Calculated properties

crystal, symmetry, case, functional, remark, result, experimental value
ilmenite cadmium metastannate, R3̄, uniaxially strained by +2.4% along [0001], PBEsol, -, volume per atom 13.2 Å^3/atom, -
CdHgZnTe3, Imm2, -1.5% biaxial strain in the (001) plane, r2SCAN, -, me* 0.06 m_0, -
In₂Ti₄CN, P3̄m1, "uniaxially strained by +3% along [112̄0], zero transverse strain", LDA, -, calculated energy gap 0.00 eV, -
Al₂CuCo₂Ir, P4̄m2, -, PBE, -, magnetic moment 0.56 μ_B/atom, -
InBiH₆, I4/mmm, -, PBEsol, -, unit-cell parameter a 5.651 angstrom; c 8.002 angstrom; crystallographic density Dx 4.287 g/cm3; average distance from each atom to its closest neighbor 1.944 angstrom, -
vanadium diselenide, P3̄m1, -, PBE+D2, not the ground state; doubtful, magnetic moment 0.16 μ_B/atom, -
ordered Ge₀.₇₅Si₀.₂₅, P4̄m2, uniaxially strained by -1.5% along [100], LDA, -, calculated energy gap 0.00 eV, -
V₂SnPtSe₈, P3m1, (0001) in-plane biaxial strain of +1%, rev-vdW-DF2, -, strain along the (0001) plane normal -1.095 %, -
ScInSTe₂, -, "nanosheet, biaxial strain ε∥ = -2%", LAK, -, "strain-induced change in total energy 9.467 meV per atom; average in-plane stress σ2D (+ tensile, − compressive) -2.411 N/m", -
FeCdSr₂O₄, I4/mmm, (100) in-plane biaxial strain of -1.6%, BLYP, -, magnetic moment 0.35 μ_B/atom, -
NiCoRuSi₆, I4mm, -, PBEsol, -, enthalpy of formation -0.46 eV/atom, -
SnHfPb₂O₆, P4/mmm, -, SevenNet-0 (machine-learned potential), -, enthalpy of formation -2.00 eV/atom, -
rocksalt thallium bromide, -, -, PBE, -, εs 22.4, "TlBr (BCC, Pm-3m): static permittivity 29.8 (300 K)"
AlGa₅P₃As₃, Pmm2, "uniaxially strained by +2% along [001], zero transverse strain", PBEsol, -, calculated energy gap 1.07 eV, -
Co₂HgO₃, Cm, -, PBE, doubtful, electron spin polarization in an energy window around EF -58.73 %, -
InY2AlN4, P3m1, +1% biaxial strain in the (0001) plane, PBEsol, -, me* 0.16 m_0, -
SiO2, P6222, -, PET-OMat-S (machine-learned potential), -, volume per atom 14.0 Å^3/atom, volume 13.23 Å³/atom (diffraction)
W₂ZnCdO₈, P2, uniaxially strained by +3% along [010], LDA, -, unit-cell parameter a 4.727 angstrom; cell length b 5.942 angstrom; c 4.934 angstrom; crystallographic density Dx 8.070 g/cm3; average distance from each atom to its closest neighbor 1.886 angstrom; min. Zn–1NN distance 2.022 angstrom, -
TaN, P63/mmc, -, PET-OMat-S (machine-learned potential), -, enthalpy of formation -1.08 eV/atom, TaN (phase not stated): formation enthalpy -242.62 kJ/mol (298 K)
RuCaO₂Se, P4/mmm, pressurized to 5 GPa, LDA, doubtful, max. atomic spin moment ms 0.000 μ_B, -
wurtzite gallium nitride, -, -, PBEsol, without LO-TO splitting, highest-frequency Γ mode without LO–TO splitting 677 cm^-1, "highest zone-centre phonon 692 cm⁻¹ (300 K, inelastic x-ray scattering)"
Al₂InSc₂N₅, R3̄m, uniaxially strained by -1% along [0001], PBE, -, volume per atom 10.6 Å^3/atom, -
antifluorite Li2Te, Fm-3m, at 2 GPa, RPBE, -, me* 0.36 m_0, -
Ca₂BaAs₂, P3̄m1, -, PET-OMat-S (machine-learned potential), -, enthalpy of formation -1.17 eV/atom, -